Crystal & Space group & Case & experiment & Functional & Remark & Result \\
\hline
TiTaCu$_2$ & #123 & - & - & DFT-PBEsol & - & mean atomic volume 14 Å³ per atom \\
zincblende ZnS & - & 2.5 GPa & ZnS (zincblende, F-43m) at ambient pressure: linear thermal expansion coefficient 6.36 10⁻⁶/K (300 K) & DFT-PBEsol & doubtful & mean coefficient of linear thermal expansion at T = 300 K 4.899 ppm/K \\
rocksalt PbSe & #225 & - & volume 28.45 Å³/atom (120 K, diffraction) & PET-OMat-S (machine-learned potential) & - & mean atomic volume 30 Å³ per atom \\
LuPdSb & #216 & fixed LuNiSb cell & - & DFT (LDA) & - & calculated energy gap 0.3 eV \\
rock-salt SrS & Fm-3m & - & volume 27.27 Å³/atom (diffraction) & PET-OMat-S (machine-learned potential) & - & mean atomic volume 28 Å³ per atom \\
L21 TiNi$_2$Sn & - & - & - & DFT-PBEsol & - & elastic stiffness coefficient c$_{44}$ 79.13 GPa; ν$_{VRH}$ 0.389 \\
PdAuSnSb & #156 & - & - & PET-MAD-S 1.6 (machine-learned potential) & - & Hill shear modulus 16.11 GPa; VRH Young's modulus 45.13 GPa; elastic stiffness coefficient c$_{11}$ 87.18 GPa; elastic stiffness coefficient c$_{12}$ 65.70 GPa; elastic stiffness coefficient c$_{13}$ 61.63 GPa; elastic stiffness coefficient c$_{33}$ 142.7 GPa \\
C & #166 & -1.2% biaxial strain parallel to (0001) & unstrained C (Fd-3m): volume 5.67 Å³/atom (303 K, diffraction) & DFT (LDA) & - & mean atomic volume 9 Å³ per atom \\
TaNiSi & F-43m & on the lattice of HfNiSi & - & WC & - & density of states N(E) averaged over approximately E$_F$ ± 0.2 eV 0.784 states/eV per atom; Fermi velocity averaged over the Fermi surface 3.645 10⁵ m/s; largest atomic spin magnetic moment 0.000 μB \\
fcc Ba & - & - & Ba (Im-3m): volume 62.50 Å³/atom (5 K, diffraction) & PET-OMAD-S (machine-learned potential) & - & mean atomic volume 59 Å³ per atom \\
Si$_2$As$_2$O & #36 & - & - & revTPSS & doubtful: it includes the strain energy of another functional's geometry & E$_f$ -0.7 eV per atom \\
CaPd & Pm-3m & on the lattice of CaCd & - & DFT-PBE & - & K$_0$ 15 GPa \\
PtCu & #194 & - & - & DFT-PBEsol & - & calculated energy gap 0.0 eV \\
B1 PbS & - & - & highest zone-centre phonon 65.04 cm⁻¹ (300 K, zone-centre TO phonon) & DFT-PBEsol & without LO-TO splitting & highest optical phonon frequency at Γ 75 1/cm \\
HfWSi & P3m1 & - & - & DFT-PBEsol & - & mean atomic volume 17 Å³ per atom \\
InGaN$_2$ & #115 & - & - & DFT-PBEsol & - & K$_0$ 158 GPa \\
cubic CeO$_2$ & - & +0.75% biaxial strain parallel to (001) & unstrained CeO2 (cubic fluorite, Fm-3m): smallest direct gap 3.27 eV (powder, UV-vis absorption) & HSEsol & - & calculated smallest direct gap 3.586 eV \\
zircon (ZrSiO$_4$) & - & - & Debye temperature 725 K (zircon, from elastic constants) & DFT-PBEsol & - & θ$_D$ from elastic constants 701.1 K \\
PtAu & #123 & - & - & PET-OMAD-S (machine-learned potential) & - & Hill shear modulus 33.65 GPa; VRH Young's modulus 96.02 GPa; Γ-point frequency of the computational cell's topmost phonon branch 176.3 1/cm; mixing energy relative to Pt and Au in the Fm$\bar{3}$m structure 73.03 meV per atom; ν$_{VRH}$ 0.427; polycrystalline P-wave velocity 3.581 km s⁻¹ \\
inverse perovskite Sc$_3$InC & - & - & - & DFT-PBEsol & - & density of states N(E) averaged over approximately E$_F$ ± 0.2 eV 0.152 states/eV per atom; Hill shear modulus 87.79 GPa; VRH Young's modulus 206.2 GPa; elastic stiffness coefficient c$_{11}$ 230.7 GPa; elastic stiffness coefficient c$_{12}$ 42.91 GPa; elastic stiffness coefficient c$_{44}$ 83.92 GPa \\
HfCu$_2$Al & #225 & fixed TiCu$_2$Al cell & - & DFT-PBEsol & - & density of states N(E) averaged over approximately E$_F$ ± 0.2 eV 0.280 states/eV per atom; Fermi velocity averaged over the Fermi surface 7.944 10⁵ m/s; Hill shear modulus 74.13 GPa; VRH Young's modulus 199.3 GPa; elastic stiffness coefficient c$_{11}$ 271.2 GPa; elastic stiffness coefficient c$_{12}$ 183.6 GPa \\
HfVNbN3 & I4mm & - & - & DFT-PBEsol & - & density of states N(E) averaged over approximately E$_F$ ± 0.2 eV 0.543 states/eV per atom; Hill shear modulus 110.2 GPa; VRH Young's modulus 294.0 GPa; elastic stiffness coefficient c$_{11}$ 527.8 GPa; elastic stiffness coefficient c$_{12}$ 280.2 GPa; elastic stiffness coefficient c$_{13}$ 134.6 GPa \\
α-GeTe & R3m & -1% biaxial strain in the (0001) plane & - & rSCAN & - & energy relative to the unstrained structure 1.610 meV per atom; average in-plane normal stress (+ tensile, − compressive) -0.916 GPa \\
AlGaN2 & R-3m & - & - & DFT (LDA) & doubtful & directional harmonic mean hole mass ⟨1/m$_h$*⟩⁻¹ 0.912 m_e \\